First-principles data

Crystal, Symmetry, System, Method, Volume [Å³ per atom], experiment
BaZnAl3, "I4mm, No. 107", -, HISS, 22.6, -
Ti2PbO2, "I4/mmm, No. 139", -, DFT (PBEsol), 14.3, -
RbP3, "I4/mcm, No. 140", -, PET-OMAD-S (machine-learned potential), 31.8, -
MgHf2Sn, P4/mmm, -, rMS-RPBEl, 21.1, -
MgS2, "Pa-3, No. 205", ε_biax = -2% in the (001) plane, vdW-DF3-opt2, 18.3, -
TaNbCu3Ru3, "P4mm, No. 99", -, HSE06 hybrid DFT, 14.1, -
ZnIn3PTe4, "P1, No. 1", -, r2SCAN meta-GGA, 32.2, -
Mo2Cr3Fe, "R-3m, No. 166", +1.5% [11-20] uniaxial strain, r2SCAN meta-GGA, 12.7, -
Cd3PBrI2, "Pm, No. 6", -, CHGNet 0.3.0 (machine-learned potential), 37.5, -
MgCu2Zn4, "I4/mmm, No. 139", -, DFT (PBEsol), 14.0, -
SrBi2O4, "R-3m, No. 166", -, DFT-LDA, 18.6, -
Cs2AcLaSe4, "P2/m, No. 10", -, DFT (PBEsol), 36.1, -
In2GaAs2Sb, "P3m1, No. 156", -1.6% [0001] uniaxial strain, PET-MAD-S 1.6 (machine-learned potential), 28.4, -
CuAgBi2O4, "C2/m, No. 12", -, OFR2, 17.2, -
anatase TiO2, I41/amd, -, r²SCAN+D3(BJ)-ATM, 11.3, volume = 11.17 Å³/atom (diffraction)
InGa3P3Sb, "P3m1, No. 156", -, SOGGA, 23.2, -
TiNbAl4, F-43m, -, r2SCAN meta-GGA, 15.8, -
K2NaP, F-43m, -, DFT-LDA, 24.7, -
Cd2Pb2AsP2Sb, C2, -, HSE06 hybrid DFT, 29.8, -
YScIrZn, F-43m, -, PBEsol+SOC, 18.7, -
TiMo3CN, "Imm2, No. 44", -, SevenNet-0 (machine-learned potential), 12.6, -
hafnium diselenide (HfSe2), "R-3m, No. 166", at a pressure of 1 GPa, HSE06+D3, 25.1, -
germanium selenide (GeSe), "P-1, No. 2", -, r²SCAN+D3(BJ), 27.7, GeSe (Pnma): volume = 22.57 Å³/atom (diffraction)
Rb2NaCaF6, "Fm-3m, No. 225", at a pressure of 12 GPa, DFT (PBEsol), 14.1, -